## trigonal PbZn5S5Se (space group #156)
PBEsol results
hole mass (harmonic mean over directions): 0.530 m_e

## SnPt3S8 (space group C2/m)
r2SCAN+D3(BJ) results
hole mass (harmonic mean over directions): 1.097 m_e

## triclinic C9H8BrNO2 (space group #2), P = 4 GPa
r2SCAN+D3(BJ) results
remark: doubtful: the cell isn't fully relaxed
hole mass (harmonic mean over directions): 0.913 m_e

## orthorhombic C6H2Br2N2O (space group #19), P = 1 GPa
SOGGA11 results
remark: doubtful
hole mass (harmonic mean over directions): 6.858 m_e

## trigonal Sn2As2Te5 (space group #164)
LDA (VWN) results
remark: doubtful: the gap is so narrow that the bands may be inverted
hole mass (harmonic mean over directions): 0.055 m_e

## 2H-CuAlO2 (space group P63/mmc), +1% biaxial strain in the (10-10) plane
PBEsol results
remark: doubtful
hole mass (harmonic mean over directions): 8.017 m_e
lab value: unstrained CuAlO2 (delafossite 3R, R-3m): hole mass = 0.6 m_e (single crystal, in the basal plane, 300 K, ARPES)

## orthorhombic indium monosulfide (space group #58), +1.5% [001] uniaxial strain
PBEsol+D3(BJ) results
hole mass (harmonic mean over directions): 0.653 m_e

## Mg2HfZrN4 (space group P2/m)
TASK results
hole mass (harmonic mean over directions): 0.498 m_e

## orthorhombic LiAuSe (space group #63)
LDA results
remark: doubtful: it relaxed to a cell whose proportions differ from the given one's by over 8%
hole mass (harmonic mean over directions): 0.388 m_e

## tetragonal Cs2InCl5 (space group #123)
r2SCAN results
remark: doubtful
hole mass (harmonic mean over directions): 1.778 m_e

## hexagonal cesium dichlorobromide (space group #194)
HSE06 results
remark: doubtful
hole mass (harmonic mean over directions): 2.475 m_e

## Cs2PtC6N6 (space group P-31m)
AM05 results
remark: doubtful
hole mass (harmonic mean over directions): 6.121 m_e